{"compound": "BaMg2P2", "space_group": "P-3m1, No. 164", "system": "(11-20)-oriented surface, slab thickness = 8.8 Å", "method": "PBE", "calculated energy band gap [eV]": 1.49}
{"compound": "SnPtS4", "space_group": "P2/m, No. 10", "system": "sheet, 1L", "method": "HSE06@PBE", "calculated energy band gap [eV]": 2.06}
{"compound": "wurtzite indium phosphide", "space_group": "P6_3mc, No. 186", "system": "(10-10)-oriented surface, slab thickness = 14.5 Å", "measured": "InP (P63mc): band gap 1.42 eV (nanostructure, 300 K, photoluminescence)", "method": "PBE", "calculated energy band gap [eV]": 0.86}
{"compound": "MnRh", "system": "(110) film, around 8 angstroms thick, outermost manganese swapped out for titanium", "method": "PBEsol", "calculated energy band gap [eV]": 0.00}
{"compound": "indium bismuthide (InBi)", "space_group": "P4/nmm, No. 129", "system": "(001)-oriented surface, slab thickness = 9.8 Å", "method": "PBEsol", "calculated energy band gap [eV]": 0.00}
{"compound": "InAl2As3", "space_group": "P3m1, No. 156", "system": "(11-20)-oriented surface, slab thickness = 4.1 Å", "method": "WC", "calculated energy band gap [eV]": 1.85}
{"compound": "Mn3Fe3SbP2", "space_group": "P-6, No. 174", "method": "PBEsol", "calculated energy band gap [eV]": 0.00}
{"compound": "Ge2BiSbTe4Se", "space_group": "Cm, No. 8", "method": "PBEsol", "remark": "doubtful: the gap is so narrow that the bands may be crossed or inverted", "calculated energy band gap [eV]": 0.14}
{"compound": "Pb2TeS", "space_group": "R-3m, No. 166", "system": "(11-20)-oriented surface, slab thickness = 4.4 Å", "method": "PBE", "calculated energy band gap [eV]": 1.53}
{"compound": "TaNSe", "space_group": "P2_1/c, No. 14", "system": "(001)-oriented surface, slab thickness = 8.4 Å", "method": "r2SCAN+rVV10", "remark": "doubtful: so small a gap may close between the k-points", "calculated energy band gap [eV]": 0.04}
{"compound": "InGaN2", "space_group": "P3m1, No. 156", "system": "(11-20)-oriented surface, slab thickness = 10.1 Å", "measured": "In0.5Ga0.5N (alloy, wurtzite, P63mc): band gap 1.75 eV (film, 295 K, optical absorption)", "method": "WC", "calculated energy band gap [eV]": 0.83}
{"compound": "elpasolite cesium silver indium chloride", "method": "HSE06", "calculated energy band gap [eV]": 2.29}